* intermetallic LaZrCo2 (P4/mmm): DFT-LDA volume 17.0 Å³ per atom
* AsCaClMg (R-3m): rev-vdW-DF2 volume 24.4 Å³ per atom
* r-BN (R3m), -1% uniaxial strain along [11-20]: GFN1-xTB (tight binding) volume 9.2 Å³ per atom; vs observed: unstrained BN (F-43m): volume = 5.91 Å³/atom (diffraction)
* Y6Pb3O2 (I4/mmm): r2SCAN meta-GGA volume 24.8 Å³ per atom
* antiperovskite AlCLu3: AM05 volume 20.6 Å³ per atom
* CdGeIn2N4 (I-42m): DFT (PBEsol) volume 14.2 Å³ per atom
* ordered Cs0.5Na0.5SnSb (P-3m1): WC volume 34.7 Å³ per atom
* As2B4PSb (Pmm2), +1% biaxial strain in the (100) plane: PET-OMat-S (machine-learned potential) volume 14.7 Å³ per atom
* copper mercury lead sulfide (Cu2HgPbS4) (I-42m), at 2 GPa: r2SCAN+SOC volume 21.4 Å³ per atom
* NaAlPH (P63mc), at 7.5 GPa: MACE-MPA-0 (machine-learned potential) volume 14.9 Å³ per atom
* BCu2InS4 (I-4): DFT (PBEsol) volume 17.1 Å³ per atom
* CuInS4Si (I-4), +0.5% biaxial strain in the (001) plane: vdW-DF-cx volume 21.5 Å³ per atom
* intermetallic Y3Zn2Ga (C2/m): r2SCAN+SOC volume 22.7 Å³ per atom
* magnesium zirconium nitride (MgZr3N) (Pm-3m): LAK volume 19.0 Å³ per atom
* BaCuZnGa2 (I-4m2): PET-MAD-S 1.6 (machine-learned potential) volume 21.0 Å³ per atom
* intermetallic CaMgLa2 (Pmm2): HSEsol (remark: doubtful: it relaxed to a cell whose proportions differ from the given one's by over 8%) volume 33.7 Å³ per atom
* rock-salt hafnium carbide: PET-MAD-S 1.6 (machine-learned potential) volume 12.5 Å³ per atom
* AuCd-type NbPt: DFT (PBEsol) volume 15.9 Å³ per atom
* tantalum phosphide (I4_1md), -3.6% uniaxial strain along [001]: optB88-vdW volume 15.7 Å³ per atom
* As2GeScSiZr (Pmm2): HSE12s volume 18.5 Å³ per atom
* HfTaPt10 (C2/m): HSEsol volume 15.3 Å³ per atom
* monoclinic Ba2BiO6Ta, +1% biaxial strain in the (100) plane: DFT-LDA volume 15.5 Å³ per atom
* Cd3S2Se (C2): rVV10 volume 23.7 Å³ per atom
* intermetallic TiNi2 (Cmcm), +1% uniaxial strain along [010]: MEAM (force field) (remark: doubtful: it relaxed to a cell whose proportions differ from the given one's by over 8%) volume 12.9 Å³ per atom
* indium antimonide-IV (Cmcm), -1.2% uniaxial strain along [100]: DFT (PBEsol) volume 26.8 Å³ per atom; vs observed: unstrained InSb (F-43m): volume = 34.12 Å³/atom (diffraction)
* BaPdGe3 (I4mm), at 2 GPa: optB88-vdW volume 22.6 Å³ per atom
* ZnSi (Pnma): vdW-DF-cx volume 16.3 Å³ per atom
* Al2B3N5 (I-4m2), at 8 GPa: DFT (PBEsol) volume 7.3 Å³ per atom
* Mg5C (R-3m): rVV10 volume 20.1 Å³ per atom
* ordered NaInTe0.5Se1.5 (C2): HSE06 hybrid DFT volume 32.5 Å³ per atom
* Ga2Al2N3P (P3m1): rMS-RPBEl volume 13.0 Å³ per atom
* B4CCl6O (R3m), at 3 GPa: rev-vdW-DF2 volume 18.0 Å³ per atom; vs observed: B4CCl6O (R3m) at ambient pressure: volume = 22.69 Å³/atom (292 K, diffraction)